Calculated properties

Crystal; Symmetry; System; Theory; Remark; V/N [Å³/atom]; measured
Li2PbIn; Pmmm; P4/mmm order with 33% unlike pairs; PET-MAD-S 1.6 (machine-learned potential); doubtful: it relaxed to a cell whose proportions differ from the given one's by over 8%; 20.9; -
K₂BaSnO₄; No. 12; biaxially strained by +1.2% in the (100) plane; DFT-PBEsol; -; 17.4; -
ScInGa₂O₆; No. 146; biaxially strained by +2% in the (0001) plane; DFT-PBE; -; 11.5; -
Sr₃ZrTi₂O₉; No. 123; biaxially strained by +0.8% in the (001) plane; rigid-ion Morse (force field); -; 13.1; -
TiNi₁₅Al₄; No. 123; biaxially strained by +0.75% in the (110) plane; DFT-PBEsol; -; 11.1; -
WTaS₄; No. 164; -; DFT (LDA); -; 17.5; -
Al2O2Se; I4/mmm; -; DFT-PBEsol; -; 12.3; -
wurtzite InP; P63mc; -; PBEsol+D3(BJ); -; 25.2; InP (F-43m): volume = 25.41 Å³/atom (diffraction)
ZnGa₂S₄; No. 66; -; DFT-PBEsol; -; 19.2; -
SnSi₅C₃Ge₃; No. 156; -; PET-MAD-S 1.6 (machine-learned potential); -; 16.3; -
double perovskite Ba₂FeMoO₆; No. 225; -; MACE-MPA-0 (machine-learned potential); -; 13.8; volume = 13.13 Å³/atom (diffraction)
Cd₆HgSeTe₆; No. 8; -; DFT (r2SCAN); -; 34.3; -
WMoO6; P4cc; -2.4% biaxial strain in the (001) plane; MACE-MPA-0 (machine-learned potential); -; 14.0; -
SnSi₇C₄Ge₄; No. 156; biaxially strained by +1.6% in the (0001) plane; DFT-PBEsol; -; 16.4; -
Sn₃SSe₂; No. 164; under 4.5 GPa; DFT-PBEsol; -; 23.6; -
Nb₆BiSb; No. 200; -; DFT-PBEsol; -; 18.3; -
TiVSi₄; No. 13; +1% axial strain in the [100] direction; DFT (LDA); -; 12.9; -
K2As4S7; C2/c; -; PET-OMAD-S (machine-learned potential); -; 24.4; -
Mg₄Ag₃Au; No. 229; biaxially strained by -0.75% in the (001) plane; DFT-PBEsol; doubtful: the k-mesh, or the interpolation on it, may be too coarse; 17.4; -
Pb2HfTiO6; P4/mmm; at 15 GPa; DFT-PBEsol; -; 12.1; -
TiO₂-B; -; under 6 GPa; GFN1-xTB (tight binding); -; 10.2; TiO2 (P42/mnm) at ambient pressure: volume = 10.41 Å³/atom (diffraction)
FePtPdNi; Pmmm; -2.4% biaxial strain in the (001) plane; DFT-PBE; -; 13.4; -
zincblende ZnS; -; under 6 GPa; MACE-MPA-0 (machine-learned potential); -; 18.8; ZnS (F-43m) at ambient pressure: volume = 19.09 Å³/atom (diffraction)
NaCl-type AgCl; -; biaxially strained by +1% in the (001) plane; GFN1-xTB (tight binding); -; 22.0; unstrained AgCl (Fm-3m): volume = 21.33 Å³/atom (diffraction)
MoRu₂Pt₂Al₄; No. 156; -; DFT-PBEsol; -; 16.9; -
Fe₇Co₄Ni₃; No. 6; -; EAM (force field); -; 11.4; -
Co₂MoSi₃; No. 26; -; DFT-PBE; -; 12.9; -
SnZrO₃; No. 160; biaxially strained by -0.5% in the (0001) plane; PET-MAD-S 1.6+D3(BJ) (machine-learned potential); -; 14.5; -
InAl₂PAs₂; No. 44; biaxially strained by -2.4% in the (010) plane; DFT-PBE; -; 23.6; -
GaAlNSb; P3m1; -; DFT-PBEsol; -; 17.9; -
Li₂Pb; No. 225; -; PET-MAD-S 1.6 (machine-learned potential); -; 23.8; -
W₃MoGe₃Si₅; No. 99; -; DFT-PBEsol; -; 13.9; -